C34H44 (P-1): theory against experiment

Volume. Calculations give 8.239 Å³/atom with HSE06+D3 and 8.07 Å³/atom with r2SCAN+rVV10. Measurements give 8.63 Å³/atom (223 K, diffraction).